AM05 run on NbRuFe4 in F-43m (remark: doubtful: it includes the strain energy of another functional's geometry) finished: ΔEf = -0.02 eV atom⁻¹
LAK run on monoclinic ordered CaHf0.5Zr0.5Sb2 in P2/m (remark: doubtful: it includes the strain energy of another functional's geometry) finished: ΔEf = -0.76 eV atom⁻¹
LDA run on triclinic KCaI2Br in P1 (remark: doubtful: it includes the strain energy of another functional's geometry) finished: ΔEf = -1.97 eV atom⁻¹
AM05 run on rhombohedral TaPdS2 in R-3m finished: ΔEf = -0.69 eV atom⁻¹
r2SCAN+SOC run on tetragonal ScZrV2P2 in I4mm finished: ΔEf = -1.22 eV atom⁻¹
HSE06 run on hexagonal CoAl2Si in P63/mmc finished: ΔEf = -0.16 eV atom⁻¹
r2SCAN run on tetragonal Cd3Ir2Ag in P4/mmm finished: ΔEf = 0.15 eV atom⁻¹
r2SCAN+SOC run on monoclinic TiRhAu in C2/c finished: ΔEf = -0.60 eV atom⁻¹
PET-OMAD-S (machine-learned potential) run on cubic YZn3 in Pm-3m finished: ΔEf = -0.19 eV atom⁻¹ [expt.: YZn3 (Pnma): formation enthalpy = -160 kJ/mol (give or take 0.02, extrapolated from higher temperatures, at 298 K, from the vapour pressure of zinc)]
RPA@r2SCAN run on cubic PtCoSi in F-43m finished: ΔEf = -0.41 eV atom⁻¹
r2SCAN run on Mg4IrPdGe2 in P-6m2 finished: ΔEf = -0.50 eV atom⁻¹
PET-OMAD-S (machine-learned potential) run on orthorhombic Mo3Cu in Cmmm finished: ΔEf = 0.14 eV atom⁻¹